Calculated properties

ordered CdS$_{0.625}$Te$_{0.375}$ (P3m1); EV93; theoretical energy band gap: 0.46 eV
Ba1 Bi1 I1 O2 (I4mm); GW (G0W0 from r2SCAN); theoretical energy band gap: 2.93 eV
C1 Mg1 N2 (P6$_3$/mmc); DFT-HSE06; theoretical energy band gap: 4.99 eV
ordered SiSe$_{0.5}$S$_{1.5}$ (C2); DFT-HSE06; theoretical energy band gap: 3.90 eV
ordered Al$_{0.5}$In$_{0.5}$O (I4mm), -2% uniaxial strain along [110]; DD-r2SCANH; theoretical energy band gap: 4.17 eV
Ga5PAs3Sb (R3m), +2.25% uniaxial strain along [11-20], other dimensions held; HISS; theoretical energy band gap: 0.75 eV
Ga1 O4 V1 (P2/c), on the lattice of GaTaO4; OFR2; theoretical energy band gap: 1.52 eV
Au3 Mg2 Sb1 (P-3m1), on the lattice of Mg2Ir3Sb; HISS+SOC; theoretical energy band gap: 0.00 eV
Hf2Nb2CN3 (P-3m1); OFR2; theoretical energy band gap: 0.00 eV
Ag3PS4 (Pmn21), +1.5% biaxial strain in the (001) plane; DFT-HSE06; theoretical energy band gap: 2.19 eV; vs lab value: unstrained Ag3PS4 (Pmn21): band gap 2.43 eV (powder, diffuse reflectance)
CuPt-ordered Ga$_{0.5}$Al$_{0.5}$As, -0.75% biaxial strain in the (0001) plane; DFT-HSE06; theoretical energy band gap: 1.84 eV
Cu2ZnCl4 (P-42m); DFT-HSE06; theoretical energy band gap: 3.09 eV